DFT results

1. CsLi2CuS2 (P-6m2): PET-OMat-S (machine-learned potential) atomic volume 23.1 Å3/atom
2. VZrHf2Se8 (P-3m1, No. 164), +1% biaxial strain in the (0001) plane: PBE+D3(BJ) atomic volume 23.2 Å3/atom
3. rock-salt NiO: rigid-ion Morse (force field) (remark: not the ground state) atomic volume 9.2 Å3/atom [experimental value: volume 9.12 Å³/atom (diffraction)]
4. TaSbO5 (I4mm, No. 107): GGA-PBEsol atomic volume 18.6 Å3/atom
5. Cu2IrReN6 (R-3, No. 148), at 12 GPa: DFT-LDA atomic volume 9.5 Å3/atom
6. Rb2Sn2Cl3I3 (Pmmm): rev-vdW-DF2 atomic volume 42.2 Å3/atom
7. Pt2Ag2AlAs (P4mm): PET-OMAD-S (machine-learned potential) atomic volume 16.8 Å3/atom
8. LiCuO (C2/c), at 2.5 GPa: SevenNet-0+D3(BJ) (machine-learned potential) atomic volume 10.8 Å3/atom [experimental value: LiCuO (I4/mmm) at ambient pressure: volume 11.50 Å³/atom (diffraction)]
9. Al: LAK atomic volume 15.8 Å3/atom [experimental value: volume 16.41 Å³/atom (diffraction)]
10. Ta2O5 (Cm, No. 8), -1.6% uniaxial strain along [001]: GGA-PBE atomic volume 13.0 Å3/atom [experimental value: unstrained Ta2O5 (Pmmm): volume 12.73 Å³/atom (diffraction)]
11. ordered Hf0.25Ti0.75Si (P21/m, No. 11), P21/m order with 40% unlike pairs: PET-MAD-S 1.6 (machine-learned potential) atomic volume 15.4 Å3/atom
12. Al2PtRh (P4/mmm, No. 123): GGA-PBEsol atomic volume 13.7 Å3/atom
13. NbKO3 (Amm2, No. 38), -2% uniaxial strain along [100]: DFT-LDA atomic volume 12.4 Å3/atom [experimental value: unstrained NbKO3 (Amm2): volume 12.94 Å³/atom (diffraction)]
14. ordered Hf0.5Zr0.5TaSe4 (P2/m, No. 10), +4.5% biaxial strain in the (001) plane: r²SCAN+D3(BJ) atomic volume 25.1 Å3/atom
15. NiIrMn6N2 (P4/mmm, No. 123), at 2.5 GPa: GGA-PBEsol atomic volume 10.0 Å3/atom
16. ordered InTe0.5Se0.5 (P4/mmm, No. 123), at 3 GPa: DFT-LDA atomic volume 23.5 Å3/atom
17. NaSrCoF6 (P1): PBE+U atomic volume 15.2 Å3/atom
18. FeRuAl2O6 (R3, No. 146): GGA-PBEsol (remark: doubtful) atomic volume 9.4 Å3/atom
19. ordered Al0.5Ga0.5P (P-4m2, No. 115): r²SCAN atomic volume 20.6 Å3/atom
20. HfFe2BaO6 (R3, No. 146), +1% biaxial strain in the (10-10) plane: SevenNet-l3i5 (machine-learned potential) atomic volume 13.1 Å3/atom
21. L11 CoPt: GGA-PBEsol atomic volume 13.1 Å3/atom [experimental value: CoPt (P4/mmm): volume 13.34 Å³/atom (diffraction)]
22. beta-Ge3N4 (P63/m), +1.2% biaxial strain in the (0001) plane: GGA-PBE atomic volume 13.1 Å3/atom
23. MoGeSi (Cm, No. 8): DFT-LDA atomic volume 13.9 Å3/atom
24. C36 Co2Nb, +2.4% uniaxial strain along [1-100]: MACE-MPA-0 (machine-learned potential) atomic volume 12.9 Å3/atom [experimental value: unstrained Co2Nb (Fd-3m): volume 12.95 Å³/atom (diffraction)]